At the HSE06@PBE level, rock-salt NaCl (space group Fm-3m, #225) shows a theoretical band gap of 6.46 eV. Measurements on it find a band gap of 8.5 eV (rock-salt, approximate).
According to DFT (PBE), the (11-20) surface of MgZnO2 (space group P3m1) (6.6 Å film) has a theoretical band gap of 2.20 eV. Experiment gives Mg0.5Zn0.5O (alloy) a band gap of 4.5 eV (film).
According to DFT (PBEsol), the (001) facet of bismuth disulfide (BiS2) (space group C2/m, #12) (film thickness 4.4 Å) has a theoretical band gap of 1.40 eV. Experiment gives bulk BiS2 (C2/m) an optical gap of 1.1 eV (at an unstated temperature, by UV-Vis-NIR spectroscopy).
According to B3LYP, Pb2HfSnO6 (space group Amm2, #38) has a theoretical band gap of 3.94 eV.
According to DFT (PBE), Na5InSe2S2 (space group P21) has a theoretical band gap of 1.79 eV.
According to DFT (r2SCAN), LiFeP (space group P4/nmm, #129) has a theoretical band gap of 0.00 eV.
According to HSE06@PBE, zinc-blende cadmium(II) sulfide has a theoretical band gap of 1.89 eV. Experiment gives CdS (F-43m) a band gap of 2.42 eV (sphalerite, 298 K).
According to DFT (PBEsol), Cs3CdPb2F9 (space group P-3m1, #164) has a theoretical band gap of 3.60 eV.
According to DFT (PBE), the (11-20) surface of KBiS2 (space group R-3m) (12.3 Å film) has a theoretical band gap of 1.85 eV. Measurements on bulk KBiS2 (R-3m) find a band gap of 1.55 eV (powder, diffuse reflectance).
At the DFT (PBE) level, CdHg2Zn3Se6(010) (space group Cm, #8) (film thickness 12.7 Å) shows a theoretical band gap of 0.93 eV.
At the r2SCAN+D4 level, chalcopyrite AGS(110) (space group I-42d, #122) (film thickness 8.2 Å) shows a theoretical band gap of 2.20 eV. When bulk AgGaS2 (I-42d) is measured, the band gap is 2.62 eV (298 K).
At the PBE+D3(BJ) level, the (100) surface of In2GaP3 (space group I-4m2) (6.1 Å film) shows a theoretical band gap of 0.55 eV.
At the DFT (PBEsol) level, diamond cubic elemental silicon(110) (space group Fd-3m, #227) (H-terminated 3.8 Å slab) shows a theoretical band gap of 2.04 eV. When bulk Si (diamond structure, Fd-3m) is measured, the band gap is 1.12 eV.
According to DFT (PBEsol), VNbC2 (space group C2/m, #12) has a theoretical band gap of 0.00 eV.
According to hybrid DFT (HSE06), ordered Cs0.5K1.5Se0.5S2.5 (space group Cm, #8) has a theoretical band gap of 2.28 eV.
At the HSE06@PBE level, ordered In0.5Al0.5N(100) (space group Pna2_1, #33) (film thickness 14.3 Å) shows a theoretical band gap of 2.14 eV. In experiments on In0.5Al0.5N (alloy, wurtzite, P63mc), the optical gap is 2.56 eV (film, sputtered on sapphire, degenerate n-type 10^20-10^21 cm-3, Burstein-Moss shifted).
At the PBE0@PBE level, α-germanium monotelluride(11-20) (space group R3m, #160) (film thickness 10.6 Å) shows a theoretical band gap of 1.63 eV. Measurements on bulk GeTe (distorted rock salt, R3m) find a band gap of 0.6 eV.
At the HSE06+D4 level, LiOH (space group P4/nmm) shows a theoretical band gap of 6.22 eV.
At the PBE0@PBE level, lithium persulfide (LiS) (space group P6_3/mmc, #194) shows a theoretical band gap of 2.80 eV.
According to hybrid DFT (HSE06), ordered Zr0.5Ti0.5O2(100) (space group I-4m2, #119) (film thickness 5.9 Å) has a theoretical band gap of 4.19 eV. Experimentally, bulk Zr0.5Ti0.5O2 (alloy, Pbcn) has a band gap of 3.65 eV (diffuse reflectance at room temperature).
According to DFT (PBEsol), ThGaSi (space group I-4m2) has a theoretical band gap of 0.00 eV.
At the DFT (LDA) level, FeNi3B2(110) (space group Fmm2, #42) (film thickness 3.6 Å) (remark: not the ground state) shows a theoretical band gap of 0.00 eV.
According to DFT (PBE), B4PN3 (space group P-43m, #215) has a theoretical band gap of 1.71 eV.
According to r2SCAN+D4, a two-dimensional (2D) nanosheet of Sb2Se2Te (space group R-3m, #166) (number of layers: 1) has a theoretical band gap of 1.03 eV.